Simulation summary

Crystal  Symmetry  Case  measured  Functional  Remark  Calculated E_g [eV]
Pb2CdSeTe2  #139  -  -  HSE06  -  0.29
Au2AlGaS4  I222  -  -  HSE06+D3(BJ)  -  1.92
Ta8Ru3Zn  #123  at 4 GPa  -  HSE06  -  0.00
Nb6Mo  #12  -  -  r²SCAN  -  0.00
NbPtSTe3  #156  -  -  optPBE-vdW  -  0.00
SnPtO4  #65  -1.5% biaxial strain in the (100) plane  -  HSEsol  -  1.64
La2MnAlO6  R-3  -  -  TASK  -  0.00
YAg3Sb2  #164  -  -  PBEsol  -  0.00
Cu3In2Sn3  R-3m  -  -  HISS  doubtful: it relaxed to a cell whose proportions differ from the given one's by over 8%  0.00
Ge3Si3N8  R3  -  -  GW (G₀W₀@r2SCAN)  -  5.01
La2S2HF  #51  -  -  r²SCAN  -  2.52
MoSn3S6Se2  #12  at 2 GPa  -  PBEsol  -  0.00
TlNbOBr4  #5  +1.6% biaxial strain in the (010) plane  -  rev-vdW-DF2  -  1.10
Sc4In3N7  I4mm  -  -  r²SCAN  -  0.67
Al5P2Bi3  #44  on the lattice of Al5P2Sb3  -  r²SCAN  doubtful: the gap is so narrow that the bands may be crossed or inverted  0.07
ordered MgSn0.5Si0.5N2  #82  -  -  DSH  -  4.05
Al2Ru  #123  -  Al2Ru (Fddd): band gap = 0.3 eV (polycrystal, 95% dense, Arrhenius fit of resistivity above 500 K)  HSE06  -  0.00
VPt2S3Se3  Cm  on the lattice of SnPt2S3Se3  -  rev-vdW-DF2  -  0.00
Zr6CuTe2  #189  -  -  r²SCAN  -  0.00
La5OsSe4  #87  -  -  r²SCAN  -  0.00
Co2PdNi6  C2/m  -  -  r2SCAN+rVV10  -  0.00
Ba4Zr3O10  #139  -  -  HSE06  -  4.69
TiIrCu4  #216  +2.4% biaxial strain in the (001) plane, other dimensions held  -  HSE06  -  0.00
Pt3Cu4  R3m  at 1.5 GPa  -  LDA  -  0.00